Fe4 Ta1 V1 [F-43m, No. 216] by DFT-r2SCAN -> lattice constant a 6.778 angstrom
cubic boron monoarsenide [F-43m, No. 216], Sb incorporated on the B sublattice (Sb_B), 1 in every 27 substituted by r²SCAN+rVV10 (remark: doubtful: it includes the strain energy of another functional's geometry) -> energy of substitution 5.77 eV
C5 Hf1 Nb2 Ta2 (001) surface [C2/m, No. 12], 10.0 Å thick film by DFT-HSE06 (remark: doubtful: it includes the strain energy of another functional's geometry) -> specific surface energy 2.69 J/m2
B2 Nb5 P1 [Fmmm, No. 69] by r²SCAN+D3(BJ)-ATM+SOC -> density of electronic states g(E) within roughly 0.4 eV on either side of the Fermi level 0.261 states/eV per atom
Bi2 Co2 Sc1 Ta1 (100) surface [Pmn21, No. 31], 4.3 Å thick film by HISS+SOC -> calculated bandgap energy 0.71 eV
NiCuTe [P4/nmm] by DFT-r2SCAN -> density of electronic states g(E) within roughly 0.2 eV on either side of the Fermi level 0.472 states/eV per atom
Ba1 H1 Te2 Y1 [P4/mmm, No. 123] by DD-PBE0 -> calculated bandgap energy 1.50 eV
Fe5 Si1 [P2/m, No. 10] by DFT-PBEsol -> lattice constant a 3.875 angstrom, cell parameter along the b axis 2.803 angstrom, c lattice constant 6.159 angstrom, crystallographic density Dx 8.037 g cm⁻³, mean nearest-neighbour distance 2.391 angstrom, mean separation ⟨d⟩ between silicon and its 14 closest neighbors 2.552 angstrom
Al2 Ga3 In1 Sb6 [P2, No. 3] by DFT-PBEsol -> lattice constant a 7.636 angstrom, cell parameter along the b axis 3.194 angstrom, c lattice constant 11.74 angstrom
Ge1 O8 Zr3 [I-42m, No. 121], Fe incorporated on the Ge sublattice (Fe_Ge), 1 in every 4 substituted by DFT-PBEsol -> energy of substitution 2.73 eV
Ni1 Rh1 (100) surface [I41/amd, No. 141], 5.4 Å thick film by DFT-PBEsol -> workfunction 5.07 eV
Ba2 Ga2 Sr1 Zn2 [R-3m, No. 166], neutral Sr vacancy (V_Sr), 28-atom host supercell, chemical potentials taken from the elemental phases by PET-OMAD-S (machine-learned potential) -> defect formation enthalpy ΔHf 2.82 eV
ScNbGe, (001) film, about 7 Å thick (on the ordered crystal's own axes) by BLYP -> density of electronic states g(E) within roughly 0.2 eV on either side of the Fermi level 1.123 states/eV per atom
Ti5NbAl6 [Immm], (001) surface, 17.8 Å film by DFT-HSE06 -> density of electronic states g(E) within roughly 0.2 eV on either side of the Fermi level 0.493 states/eV per atom
Co1 Rh8 (001) surface [I4/mmm, No. 139], 7.5 Å thick film by DFT-PBEsol (remark: not the ground state) -> specific surface energy 2.84 J/m2
Bi2OS2 [P4/nmm], P substituting for S (1-fold site), 5% P by DFT (LDA) -> calculated max. energy gap near EF 0.553 eV, calculated E_LUMO − E_HOMO 0.000 eV [experimental value: Bi2OS2 (P4/nmm): optical gap 0.99 eV (from a Tauc plot that assumes a direct transition, at an unstated temperature, by diffuse reflectance, on a powder)]